Simulation summary

## rutile magnesium difluoride, Sb-on-Mg substitution (Sb_Mg), 1-in-8 replacement
DFT (PBEsol) results
total spin moment per cell: 1 Bohr magnetons
max. atomic spin moment m_s: 0.354 Bohr magnetons

## divanadium nitride(110) surface in I41/amd, #141, t_film = 4.2 Å
vdW-DF2 results
electronic density of states near the Fermi level (within about 0.2 eV): 1.134 states/eV per atom

## hafnium(IV) silicate(010) surface in Cmmm, #65, t_film = 13.1 Å
PBE0@PBE results
calculated minimum direct band gap: 4.260 eV

## PdNiGeSi(001) surface in P21, #4, t_film = 16.7 Å
DFT (r2SCAN) results
remark: doubtful: the cells may differ in a second way, such as a distortion that only some of them made, so their differences needn't come from the stated change
specific surface energy: 0.90 J m⁻²

## C54 TiGe2 in Fddd
DFT (PBE) results
remark: doubtful: it includes the strain energy of another functional's geometry
formation energy: -0.41 eV atom⁻¹

## diamond-cubic germanium
DFT-LDA results
longitudinal acoustic velocity (polycrystalline average): 4.998 km/s
polycrystalline transverse sound velocity: 2.994 km/s
Debye temperature from elastic constants: 347.8 K
measured: longitudinal speed of sound = 5400 m/s, transverse speed of sound = 3.207 km/s (cubic, 0 K), Debye temperature = 360 K (diamond, mean value)

## orthorhombic magnesium silicon nitride in Pna21, #33, Sb-on-Si substitution (Sb_Si), with 12.5% antimony
HSE06@PBE results
calculated maximum gap around the Fermi energy: 2.605 eV
calculated E_gap (HOMO-LUMO): 1.191 eV
total spin moment per cell: 1 Bohr magnetons
max. atomic spin moment m_s: 0.138 Bohr magnetons
measured: undoped MgSiN2 (Pna21): band gap = 5.6 eV (X-ray emission and absorption)

## wurtzite InSb in P63mc
DFT-LDA results
formation energy: -0.08 eV atom⁻¹
measured: InSb (F-43m): formation enthalpy = -30.5 kJ/mol (298.15 K)

## Sc3TiN4 in Pm-3m
vdW-DF-cx results
remark: doubtful: it includes the strain energy of another functional's geometry
formation energy: -2.11 eV atom⁻¹

## ordered Mg0.4Zn0.6S in R3m, #160, Sb-on-Mg substitution (Sb_Mg) (site 2 of 2), 1-in-8 replacement
PBE0 results
calculated maximum gap around the Fermi energy: 1.667 eV
calculated E_gap (HOMO-LUMO): 0.000 eV
total spin moment per cell: 1 Bohr magnetons
max. atomic spin moment m_s: 0.229 Bohr magnetons

## Hf6C5(110) surface in C2/m, #12, t_film = 9.4 Å
DFT (PBE) results
electronic density of states near the Fermi level (within about 0.2 eV): 0.440 states/eV per atom

## HfZr2CN2(110) surface in I4mm, #107, t_film = 6.9 Å
DFT (PBE) results
specific surface energy: 1.46 J m⁻²

## LiSbS3 in R3c, neutral S interstitial, 30-atom cell
DFT (r2SCAN) results
calculated E_gap (HOMO-LUMO): 0.080 eV

## oP10-iron tetraboride
DFT-LDA results
formation energy: -0.22 eV atom⁻¹

## Pd5CdSe in P4/mmm, Mg substituting for Cd, 1 in 4
DFT (r2SCAN) results
electronic density of states near the Fermi level (within about 0.4 eV): 0.353 states/eV per atom

## TiNb2MoN4 in P-3m1, #164
DFT (r2SCAN) results
remark: doubtful: it includes the strain energy of another functional's geometry
formation energy: -1.22 eV atom⁻¹

## B2NP(11-20) surface in R3m, #160, t_film = 4.3 Å
DFT (PBEsol) results
WF: 5.49 eV

## rhombohedral KNbO3 in R3m, neutral Nb vacancy, 35-atom cell, from the pure elements
DFT-LDA results
remark: doubtful: it includes the strain energy of another functional's geometry
energy of formation: 17.38 eV

## VMoNi4(110) surface in C2/m, #12, t_film = 9.8 Å
DFT-LDA results
remark: doubtful: it includes the strain energy of another functional's geometry
specific surface energy: 3.39 J m⁻²

## hexagonal gallium monophosphide(11-20) surface, t_film = 5.7 Å
HSE06@PBE results
calculated bandgap: 1.75 eV
measured: GaP (P63mc): band gap = 2.19 eV (nanostructure, film, 10 K, photoluminescence excitation)

## NaSr3SbO6 in R-3c
DFT (PBE) results
density ρ: 5.068 g/cm^3
average nearest-neighbor distance: 2.204 Å
lattice parameter along the a axis: 9.876 Å
cell parameter along the c axis: 11.72 Å
average distance d_avg from Sb to the 6 nearest atoms: 2.030 Å

## InS, sheet
DFT (PBEsol) results
E_vac − E_CBM: 4.48 eV

## diniobium pentoxide in P21/m, #11, sheet, thickness of 2 layers
HSE06@PBE results
E_vac − E_CBM: 5.72 eV
measured: Nb2O5 (phase not stated): electron affinity = 4.25 eV (from conduction band minimum versus vacuum)

## tin(IV) oxide in P42/nmc, #137
r2SCAN+D3(BJ) results
average volume per atom: 11.3 Å³/atom
measured: SnO2 (P42/mnm): volume = 11.92 Å³/atom (diffraction)

## actinium mononitride(10-10) surface in P63mc, #186, t_film = 7.3 Å
DFT (PBEsol) results
specific surface energy: 0.75 J m⁻²

## YScIn2AlN5 in Imm2, #44
DFT (PBE) results
density ρ: 6.240 g/cm^3
average nearest-neighbor distance: 2.231 Å
lattice parameter along the a axis: 3.236 Å
unit-cell parameter b: 4.683 Å
cell parameter along the c axis: 16.17 Å
average distance d_avg from Sc to the 6 nearest atoms: 2.268 Å

## HfThSi2O8 in I-4m2
DFT (PBEsol) results
static relative permittivity: 13.2

## AuSn2 in Pbca, (100) surface, 3.5 Å film
DFT (PBEsol) results
electronic density of states near the Fermi level (within about 0.2 eV): 0.462 states/eV per atom

## antifluorite disodium selenide(110) surface in Fm-3m, #225, t_film = 9.7 Å
HSE06@PBE results
valence band maximum below the vacuum level: 5.25 eV

## tungsten hemicarbide(001) surface in Pbcn, #60, t_film = 7.8 Å
DFT (PBE) results
electronic density of states near the Fermi level (within about 0.2 eV): 0.620 states/eV per atom

## ThNi2 in Fd-3m
DFT-LDA results
electronic density of states near the Fermi level (within about 0.4 eV): 1.026 states/eV per atom

## CsRbClI(11-20) surface in R3m, #160, t_film = 7.7 Å
DFT (PBE) results
specific surface energy: 0.16 J m⁻²